Calculated properties

We ran DFT (PBE) on a sheet of NbSe2 and found that its lattice parameter a is 3.484 Å, its average nearest-neighbor distance is 2.615 Å and its thickness d from the bottommost to the topmost atom is 3.342 Å.
In experiments on unstrained LaSb5O12 (R-3m), a = 7.271, c = 16.467 Å (single crystal, 295 K, single-crystal XRD). We ran DFT (PBEsol) on LaSb₅O₁₂ (R3̄m) (+2.4% biaxial strain parallel to (0001)) and found that its lattice parameter a is 7.496 Å, its length of lattice vector c is 16.25 Å, its mass density is 5.921 g/cm³, its average nearest-neighbor distance is 2.038 Å, its minimum first-shell coordination distance d_min of O is 1.985 Å and its longest O–X distance (X = first-shell neighbor) is 2.023 Å.
We ran DFT (PBEsol) on HfNb₂TiSi₄ (Pmmm) (P = 10 GPa) and found that its lattice parameter a is 3.543 Å, its lattice constant b is 4.403 Å, its length of lattice vector c is 7.488 Å, its mass density is 7.455 g/cm³ and its average nearest-neighbor distance is 2.558 Å.
When Al2B2N3Sb (Amm2) (at 4 GPa) is calculated with DFT (PBEsol), the lattice parameter a is 2.898 Å, the lattice constant b is 7.545 Å, the length of lattice vector c is 9.868 Å, the mass density is 3.685 g/cm³, the average nearest-neighbor distance is 1.647 Å and the minimum first-shell coordination distance d_min of B is 1.431 Å.
As measured, V2H (C2/m) has a = 4.457, b = 3.002, c = 4.476 Å (powder, 300 K, on the paper's own axes). We ran DFT (PBEsol) on V₂H (C2/m) (+1% biaxial strain parallel to (001)) and found that its lattice parameter a is 4.424 Å, its lattice constant b is 2.948 Å, its length of lattice vector c is 4.359 Å, its mass density is 6.060 g/cm³, its average nearest-neighbor distance is 1.775 Å and its minimum first-shell coordination distance d_min of V is 1.775 Å.
When Ba₂ZrSnO₆ (P4/mmm) is calculated with DFT (PBEsol), the lattice parameter a is 5.854 Å, the length of lattice vector c is 4.170 Å, the mass density is 6.746 g/cm³, the average nearest-neighbor distance is 2.241 Å, the minimum first-shell coordination distance d_min of Zr is 2.078 Å and the longest Zr–X distance (X = first-shell neighbor) is 2.085 Å.
We ran r2SCAN meta-GGA on CaIrS₂O (Cmcm) (P = 10 GPa) and found that its lattice parameter a is 3.554 Å, its lattice constant b is 10.69 Å, its length of lattice vector c is 7.856 Å, its mass density is 6.953 g/cm³, its average nearest-neighbor distance is 2.231 Å and its minimum first-shell coordination distance d_min of Ir is 2.133 Å.
When CdZn₂SSe₂ (P3m1) is calculated with DFT (PBEsol), the lattice parameter a is 4.025 Å, the length of lattice vector c is 9.882 Å, the mass density is 5.189 g/cm³, the average nearest-neighbor distance is 2.408 Å, the minimum first-shell coordination distance d_min of S is 2.311 Å and the longest S–X distance (X = first-shell neighbor) is 2.499 Å.
We ran DFT (PBE) on Al₃BN₄ (Pm) (P = 8 GPa) and found that its lattice parameter a is 4.752 Å, its lattice constant b is 2.967 Å, its length of lattice vector c is 5.172 Å, its mass density is 3.365 g/cm³, its average nearest-neighbor distance is 1.723 Å and its minimum first-shell coordination distance d_min of Al is 1.823 Å.
When WMo3S8 (Pmm2) (+1% biaxial strain in the (010) plane) is calculated with r²SCAN+D3(BJ), the lattice parameter a is 3.201 Å, the lattice constant b is 12.29 Å, the length of lattice vector c is 5.544 Å, the mass density is 5.542 g/cm³, the average nearest-neighbor distance is 2.407 Å and the minimum first-shell coordination distance d_min of W is 2.403 Å.
We ran DFT (PBEsol) on Zn₆S₅Se (P4̄m2) (+3% [110] uniaxial strain) and found that its lattice parameter a is 3.859 Å, its length of lattice vector c is 16.01 Å, its mass density is 4.401 g/cm³, its average nearest-neighbor distance is 2.339 Å, its minimum first-shell coordination distance d_min of S is 2.332 Å and its longest S–X distance (X = first-shell neighbor) is 2.333 Å.
In the lab, Sb2Te3 (trigonal, R-3m) shows a density of 6.505 g/cm³. When beta-Sb₂Te₃ is calculated with PBE+D3(BJ), the lattice parameter a is 15.15 Å, the lattice constant b is 4.242 Å, the length of lattice vector c is 9.629 Å, the mass density is 6.745 g/cm³, the average nearest-neighbor distance is 2.895 Å and the β angle of the conventional unit cell is 94.65 deg.